| compound | space group | system | functional | remark | result | experiment |
|---|---|---|---|---|---|---|
| SrO4 (strontium superoxide) | C2/c | - | MS-PBEl | - | density of states within about 0.2 eV of the Fermi level 0.981 states/eV per atom | - |
| Ge2SeSnTe2 | P-3m1 | +3% equibiaxial strain in (11-20) | WC | - | density of states within about 0.2 eV of the Fermi level 0.034 states/eV per atom | - |
| Ga5PtRu4 | P4/mmm | - | WC | - | density of states within about 0.2 eV of the Fermi level 0.700 states/eV per atom | - |
| Al5CoCuPt | P4mm | - | SCAN | - | density of states within about 0.2 eV of the Fermi level 0.321 states/eV per atom; spin polarisation near the Fermi level 7.34 %; largest spin moment on one atom 0.862 μB | - |
| Nb4Ru5V | P4/mmm | - | r2SCAN | - | density of states within about 0.2 eV of the Fermi level 1.005 states/eV per atom | - |
| D022 NbPd3 | - | - | SCAN | - | density of states within about 0.2 eV of the Fermi level 0.430 states/eV per atom; mean Fermi velocity 4.844 10⁵ m/s | - |
| In3Te | Imm2 | - | r2SCAN+SOC | - | density of states within about 0.2 eV of the Fermi level 0.344 states/eV per atom; mean Fermi velocity 8.938 10⁵ m/s | - |
| IrLaO6Sb | P312 | -1.5% equibiaxial strain in (0001) | PBEsol | - | density of states within about 0.2 eV of the Fermi level 0.558 states/eV per atom; spin polarisation near the Fermi level -78.65 %; largest spin moment on one atom 0.619 μB; energy relative to the unstrained cell 5.023 meV/atom; mean in-plane stress, positive in tension -3.677 GPa | - |
| Cu2IrNi | C2/m | -1% equibiaxial strain in (100) | vdW-DF-cx | - | density of states within about 0.2 eV of the Fermi level 0.969 states/eV per atom; mean Fermi velocity 2.888 10⁵ m/s | - |
| Ge2La3Sn4 | C2/m | - | LDA | - | density of states within about 0.2 eV of the Fermi level 0.490 states/eV per atom | - |
| CuZr | Cm | under uniaxial strain of -4.5% in the [001] direction | WC | - | density of states within about 0.2 eV of the Fermi level 1.009 states/eV per atom | - |
| Al4CuMn3 | Pmmm | under biaxial strain of +2.4% in the (001) plane, other dimensions fixed | MS-B86bl | - | density of states within about 0.2 eV of the Fermi level 0.583 states/eV per atom; spin polarisation near the Fermi level -47.22 %; largest spin moment on one atom 2.792 μB | - |
| Fe3Ge | Pm-3m | 120° spin structure | PBEsol | - | density of states within about 0.2 eV of the Fermi level 1.685 states/eV per atom; mean Fermi velocity 1.160 10⁵ m/s; largest spin moment on one atom 1.734 μB; energy relative to the parallel start 216.6 meV per Fe atom | Fe3Ge (Pm-3m): ordered moment 2.2 μB (for Fe, magnetization and Mossbauer spectroscopy) |
| Al4Ca5Sn | P4/mmm | - | PBEsol | - | density of states within about 0.2 eV of the Fermi level 0.451 states/eV per atom | - |
| La3MgRu | Pm-3m | - | r2SCAN+rVV10 | - | density of states within about 0.2 eV of the Fermi level 0.901 states/eV per atom | - |
| PuRh2Si2 | I4/mmm | +3% equibiaxial strain in (100) | HSE06 | not the ground state | density of states within about 0.2 eV of the Fermi level 0.307 states/eV per atom; spin polarisation near the Fermi level -3.56 %; largest spin moment on one atom 4.887 μB | - |